Calculations on NiAs-type SnCu (space group P63/mmc) (-1.2% biaxial strain in the (10-10) plane) with PET-OMAD-S (machine-learned potential) yield a strain energy of 2.106 meV/atom and a half-trace of the in-plane stress tensor (compression negative) of -1.510 GPa.

Calculations on TiGeAs (space group #129) with rSCAN yield an enthalpy of formation of -0.6 eV atom⁻¹.

With PBEsol, we obtain for LaGaOSe2 (space group Pbcm) an effective mass of electrons of 0.62 m0.

With PET-OMat-S (machine-learned potential), we obtain for Ti4GeC2S (space group P-6m2) a bulk modulus K of 162 GPa.

With r2SCAN, we obtain for WVC2 (space group #38) a density of states within about 0.2 eV of the Fermi energy of 0.705 states/eV per atom.

Calculations on In4GaAs3Sb2 (space group Cm) with PBEsol yield an enthalpy of formation of -0.1 eV atom⁻¹.

With r2SCAN, we obtain for YZn2Al (space group #166) a basal-plane ρλ of 12.11 10⁻¹⁶ Ω m² and a c-axis resistivity scaling figure of merit (ρ_0λ) of 12.31 10⁻¹⁶ Ω m².

Calculations on Al4P3Sb (space group #160) with GFN1-xTB (tight binding) yield an atomic volume of 22 Å³/atom.

With PBEsol, we obtain for CoNiAgIr (space group #25) an enthalpy of formation of 0.3 eV atom⁻¹.

Calculations on SrCaMgPAs (space group Cmc21) (at 1 GPa) with MACE-MPA-0 (machine-learned potential) yield an atomic volume of 25 Å³/atom.

With LDA, we obtain for LiCuH (space group P4/mmm) an enthalpy of formation of -0.1 eV atom⁻¹.

With PBEsol, we obtain for LiNbO3-type ZnSnO3 (space group #161) (+1.5% uniaxial strain parallel to [1-100]) a strain energy of 1.713 meV/atom and a uniaxial stress (+ tensile, − compressive) of 3.241 GPa.

With r2SCAN, we obtain for Fe3MnB2 (space group #42) a total magnetic moment per atom of 1.6 μB per atom.

Calculations on LaAuS2 (space group C2/m) with r2SCAN yield an atomic volume of 29 Å³/atom.

With PBEsol, we obtain for Rh4Zn3Al (space group #139) a lowest Γ-point phonon frequency excluding acoustic modes (imaginary reported as negative) of 129.4 cm-1.

With r2SCAN, we obtain for RbBa2TaO5 (space group #71) (under biaxial strain of -1.6% in the (010) plane) a lowest Γ-point phonon frequency excluding acoustic modes (imaginary reported as negative) of 59.45 cm-1, a direction-averaged optical dielectric constant of 3.884 and a mean long-wavelength refractive index of 1.971.

With r2SCAN, we obtain for IrCuAl2 (space group #67) a lattice parameter along the a axis of 5.072 angstrom, a b lattice parameter of 8.055 angstrom, a lattice constant c of 5.203 angstrom, a theoretical density of 9.677 g/cm^3, a mean distance to the closest neighbouring atom of 2.543 angstrom and an average distance from Cu to its 12 nearest neighbors of 2.672 angstrom. When IrCuAl2 (Cmme) is measured, a = 5.065 Å (X-ray powder diffraction, on the paper's own axes).

Calculations on Li2PdH6 (space group #225) with LDA (remark: without LO-TO splitting) yield an ω_max(Γ) of 1993 cm-1.

Calculations on TiIrCu (space group I4mm) with r²SCAN+rVV10 yield an enthalpy of formation of -0.5 eV atom⁻¹.

With PBEsol, we obtain for vacancy-ordered double perovskite Cs2TeBr6 (space group #225) (remark: without LO-TO splitting) an ω_max(Γ) of 193 cm-1.

Calculations on ZrTi3Mo6Cr2 (space group #160) (same cell size and shape as Hf3ZrMo6Cr2) with MACE-MPA-0 (machine-learned potential) (remark: without LO-TO splitting) yield an ω_max(Γ) of 198 cm-1.

Calculations on SnHg2TeSSe (space group #4) with PBEsol yield a lattice parameter along the a axis of 6.743 angstrom, a b lattice parameter of 6.636 angstrom, a lattice constant c of 8.586 angstrom, a theoretical density of 6.967 g/cm^3, a mean distance to the closest neighbouring atom of 2.590 angstrom and a β (conventional cell) of 109.8 °.

With PBEsol, we obtain for CaSbN (space group #11) an average Sb-site bond length (first coordination sphere) of 2.023 angstrom.

Calculations on Si2SSe3 (space group #5) with PBEsol0 yield a calculated energy band gap of 4.0 eV.